First-principles data

ZnBi2SnO6 (R3) | SevenNet-0 (machine-learned potential) (remark: without LO-TO splitting) | top zone-centre optical mode: 584 1/cm
tetragonal InAl₃P₂Sb₂ (P-4m2) | DFT (LDA) (remark: without LO-TO splitting) | top zone-centre optical mode: 390 1/cm
tetragonal rutile SnO₂, biaxial ε_∥ = -2.4%, (100) plane | DFT-r2SCAN (remark: without LO-TO splitting) | top zone-centre optical mode: 778 1/cm [experiment: unstrained SnO2 (rutile, P42/mnm): highest zone-centre phonon = 777 cm⁻¹ (single crystal, B2g mode)]
orthorhombic Hf₄N₄At₃Br (Fmm2) | rVV10 (remark: without LO-TO splitting) | top zone-centre optical mode: 747 1/cm
Mg3HgS4 (P-43m) | MACE-MPA-0 (machine-learned potential) (remark: without LO-TO splitting) | top zone-centre optical mode: 309 1/cm
cubic Rb₂SrOsO₆ (Fm-3m), lattice parameters set to K₂SrOsO₆ values | DFT-r2SCAN (remark: without LO-TO splitting) | top zone-centre optical mode: 858 1/cm
tetragonal Sr₂Ni₂OSe₂F₂ (I4/mmm), at p = 12 GPa | PET-OMat-S (machine-learned potential) (remark: without LO-TO splitting) | top zone-centre optical mode: 508 1/cm
triclinic CaAlGa₃O₇ (P1), uniaxial strain ε = +1% along [010] | DFT-HSE06 (remark: without LO-TO splitting) | top zone-centre optical mode: 879 1/cm
tetragonal BaMgInSn₂ (I-4m2) | SevenNet-0 (machine-learned potential) (remark: without LO-TO splitting) | top zone-centre optical mode: 165 1/cm
monoclinic Na₂AcLuS₄ (P2/m), lattice parameters set to Na₂AcLuSe₄ values | DFT-PBEsol (remark: without LO-TO splitting) | top zone-centre optical mode: 251 1/cm
triclinic CuV₂O₆ (P-1), uniaxial strain ε = -1% along [001] | DFT-r2SCAN (remark: without LO-TO splitting) | top zone-centre optical mode: 958 1/cm
rhombohedral Mg₃ZnSe₂Te₂ (R3m), lattice parameters set to Cd₃ZnSe₂Te₂ values | DFT-PBEsol (remark: without LO-TO splitting) | top zone-centre optical mode: 297 1/cm
TiAl3-type Pd3In (I4/mmm), +2% biaxial strain in the (110) plane, other dimensions held | DFT-PBEsol (remark: without LO-TO splitting) | top zone-centre optical mode: 186 1/cm
Mo2Ru2CoIrSi6 (Fmm2) | DFT-r2SCAN (remark: without LO-TO splitting) | top zone-centre optical mode: 382 1/cm
hexagonal Ti₂CuAg₃ (P-6m2), biaxial ε_∥ = +0.75%, (11-20) plane | DFT-PBEsol (remark: without LO-TO splitting) | top zone-centre optical mode: 219 1/cm
tetragonal PdPtAgAl (I4/mmm), lattice parameters set to PdPtAgGa values | DFT-r2SCAN (remark: without LO-TO splitting) | top zone-centre optical mode: 340 1/cm
tetragonal Cu₂TlAlS₄ (I-42m) | DFT-PBEsol (remark: without LO-TO splitting) | top zone-centre optical mode: 450 1/cm
tetragonal SrBaO₂ (I4₁/amd) | DFT-r2SCAN (remark: without LO-TO splitting) | top zone-centre optical mode: 298 1/cm
triclinic Pb₂Hg₄Se₃S₃ (P1), biaxial ε_∥ = +1%, (001) plane | DFT-r2SCAN (remark: without LO-TO splitting) | top zone-centre optical mode: 265 1/cm
Ti2ZnN (P63/mmc), -1% biaxial strain in the (0001) plane | PET-MAD-S 1.6 (machine-learned potential) (remark: without LO-TO splitting) | top zone-centre optical mode: 633 1/cm
β-TeO₃, biaxial ε_∥ = -3%, (0001) plane | DFT-r2SCAN (remark: without LO-TO splitting) | top zone-centre optical mode: 866 1/cm
trigonal ZrSiC₂ (P3m1), at p = 5 GPa | SOGGA11 (remark: without LO-TO splitting) | top zone-centre optical mode: 802 1/cm
hexagonal RuNi₂Cu (P-6m2), biaxial ε_∥ = -0.5%, (11-20) plane | DFT-r2SCAN (remark: without LO-TO splitting) | top zone-centre optical mode: 289 1/cm
orthorhombic Ga₆AlAsSb₆ (Imm2), uniaxial strain ε = -0.5% along [100] | DFT-HSE06 (remark: without LO-TO splitting) | top zone-centre optical mode: 331 1/cm
cubic WMnNiAl (F-43m) | DFT-r2SCAN (remark: without LO-TO splitting) | top zone-centre optical mode: 334 1/cm
trigonal NbSnS₂Se₂ (P-3m1), biaxial ε_∥ = +2.4%, (0001) plane | HSE06+D3(BJ) (remark: without LO-TO splitting) | top zone-centre optical mode: 366 1/cm
orthorhombic Ge₂Sn₄SiC (Amm2), +1.6% strain along [100], no Poisson relaxation | PET-MAD-S 1.6 (machine-learned potential) (remark: without LO-TO splitting) | top zone-centre optical mode: 515 1/cm
zincblende GaAs, strained +2.25% in shear between [110] and [001] | Tersoff (force field) (remark: without LO-TO splitting) | top zone-centre optical mode: 350 1/cm [experiment: unstrained GaAs (F-43m): highest zone-centre phonon = 269 cm⁻¹ (far-infrared ellipsometry)]
trigonal KLuSe₂ (P-3m1), biaxial ε_∥ = -2%, (10-10) plane | DFT-r2SCAN (remark: without LO-TO splitting) | top zone-centre optical mode: 188 1/cm
cubic Na₃SeO₄H (P-43m) | r²SCAN+D4 (remark: without LO-TO splitting) | top zone-centre optical mode: 857 1/cm
tetragonal NiInSn (I4/mmm), lattice parameters set to NiAuSn values | MACE-MPA-0 (machine-learned potential) (remark: without LO-TO splitting) | top zone-centre optical mode: 217 1/cm
cristobalite-type GeO₂ (P4₁2₁2) | DFT-PBEsol (remark: without LO-TO splitting) | top zone-centre optical mode: 909 1/cm [experiment: GeO2 (rutile-type, P42/mnm): highest zone-centre phonon = 873 cm⁻¹ (300 K, micro-Raman spectroscopy)]